Calculated properties

When W2Mo2S3Se5 [P3m1] (-3% biaxial strain in the (0001) plane, other dimensions held) is calculated with GFN1-xTB (tight binding), the calculated direct gap E_g,dir is 1.316 eV.
We ran DFT-LDA on CrCS [Pmn2_1, #31] (-0.8% (001) biaxial strain) and found that its density of states within about 0.2 eV of the Fermi energy is 0.633 states/eV per atom, its E_strained − E_unstrained is 1.351 meV per atom and its half-trace of the in-plane stress tensor (compression negative) is -2.528 GPa.
We ran GGA-PBE on LiCu3In2 [P6_3/mmc, #194] and found that its density is 6.264 g/cm³, its nearest-neighbor distance averaged over all atoms is 2.542 angstrom, its length of lattice vector a is 4.275 angstrom and its length of lattice vector c is 14.31 angstrom.
When TaIrCo2 [P4/mmm, #123] (+2.25% shear deformation between [110] and [001]) is calculated with r²SCAN, the density of states within about 0.2 eV of the Fermi energy is 0.635 states/eV per atom, the mean Fermi velocity ⟨v_F⟩ is 3.400 10⁵ m/s, the E_strained − E_unstrained is 4.073 meV per atom and the τ_shear is 4.524 GPa.
We ran MACE-MPA-0 (machine-learned potential) on Ta3Nb4C7 [C2/m, #12] and found that its formation energy from the elements is -0.59 eV/atom.
Measurements on Pt (Fm-3m) find a volume of 15.08 Å³/atom (diffraction). We ran MACE-MPA-0 (machine-learned potential) on fcc Pt and found that its atomic volume is 15.7 Å3/atom.
When HfZrN2 [R-3m] (-2.25% biaxial strain in the (0001) plane) is calculated with WC, the density of states within about 0.2 eV of the Fermi energy is 0.291 states/eV per atom and the mean Fermi velocity ⟨v_F⟩ is 8.363 10⁵ m/s.
We ran PET-OMat-S (machine-learned potential) on WFePtNi [P4mm, #99] and found that its formation energy from the elements is -0.07 eV/atom.
We ran r²SCAN on MnFe4O7 [C2/c, #15] and found that its magnetic moment is 0.00 Bohr magnetons per atom.
When CoPt2Si6 [Immm] is calculated with GGA-PBE (remark: doubtful: it includes the strain energy of another functional's geometry), the formation energy from the elements is -0.47 eV/atom.
Experimentally, unstrained AgCl (Fm-3m) has a volume of 21.33 Å³/atom (diffraction). When rocksalt AgCl [Fm-3m, #225] (uniaxial strain ∥ [110]: +0.75%) is calculated with GGA-PBEsol, the atomic volume is 20.2 Å3/atom.
When L12 Ni3Si (+1% (001) biaxial strain) is calculated with AM05, the atomic volume is 10.5 Å3/atom.